Calculated properties

- SmTaO4 (C2/c): r2SCAN, of the electrons alone, at long wavelengths index of refraction 2.073, birefringence 0.108
- CdAs2O6 (P-31m): r2SCAN, of the electrons alone, at long wavelengths index of refraction 1.941, birefringence 0.140
- CaNb2O6 (P-3): HSE06, of the electrons alone, at long wavelengths index of refraction 1.968, birefringence 0.353 [expt.: CaNb2O6 (Pbcn): refractive index = 2.19 (along c, immersion in S-Se melts)]
- Ca2Ti3O8 (C2/m): r2SCAN, of the electrons alone, at long wavelengths index of refraction 2.109, birefringence 0.324
- BiPaO4 (P4/nmm): r2SCAN, of the electrons alone, at long wavelengths index of refraction 2.474, birefringence 0.004
- TaO(AsO4) (Pnma): r2SCAN, of the electrons alone, at long wavelengths index of refraction 1.943, birefringence 0.223
- CaSnSe2 (R-3m): r2SCAN, of the electrons alone, at long wavelengths index of refraction 2.949, birefringence 0.155
- ordered Hf0.5Ti0.5O2 (P2/c): r2SCAN, of the electrons alone, at long wavelengths index of refraction 2.321, birefringence 0.137 [expt.: Hf0.5Ti0.5O2 (orthorhombic, Pbcn): refractive index = 2.2 (film, at 550 nm, annealed, XPS Hf:Ti 0.38:0.62)]
- 2H-CuScO2 (P63/mmc): r2SCAN, of the electrons alone index of refraction 2.346, birefringence 0.189
- CuScSe2 (P3m1): r2SCAN, of the electrons alone, at long wavelengths index of refraction 3.251, birefringence 0.084
- Rb7CaLu6F27 (R3): r2SCAN, of the electrons alone, at long wavelengths index of refraction 1.459, birefringence 0.007
- LiAuS2 (C2/m): r2SCAN, of the electrons alone index of refraction 3.166
- MgHfF6 (R-3): r2SCAN, of the electrons alone, at long wavelengths index of refraction 1.405, birefringence 0.001
- CdGeO3 ilmenite: r2SCAN, of the electrons alone, at long wavelengths index of refraction 2.050, birefringence 0.009
- LiBaCoH6 (R3m): r2SCAN, of the electrons alone, at long wavelengths index of refraction 1.903, birefringence 0.051
- Li3TlCl6 (C2/m): r2SCAN, of the electrons alone, at long wavelengths index of refraction 1.832, birefringence 0.118
- RbVB2O6 (P21/c): r2SCAN, of the electrons alone, at long wavelengths index of refraction 1.579, birefringence 0.149
- MgScAl3SiN6 (P21): r2SCAN, of the electrons alone, at long wavelengths index of refraction 2.146, birefringence 0.051
- LiNbPtZn (F-43m): r2SCAN, of the electrons alone, at long wavelengths index of refraction 4.960, birefringence 0.000
- Lu4B6O15 (R3): r2SCAN, of the electrons alone, at long wavelengths index of refraction 1.631, birefringence 0.043
- LiHgB3O6 (P21/c): HSE06, of the electrons alone, at long wavelengths index of refraction 1.646, birefringence 0.216
- SbAsF6 (Pm): r2SCAN, of the electrons alone, at long wavelengths index of refraction 1.567, birefringence 0.063
- SrAl2Se4 (Cccm): r2SCAN, of the electrons alone index of refraction 2.212, birefringence 0.151
- NaHSO4·H2O (Cc): r2SCAN, of the electrons alone, at long wavelengths index of refraction 1.463, birefringence 0.048 [expt.: refractive index = 1.47 (at 589 nm, greatest principal value, 298 K)]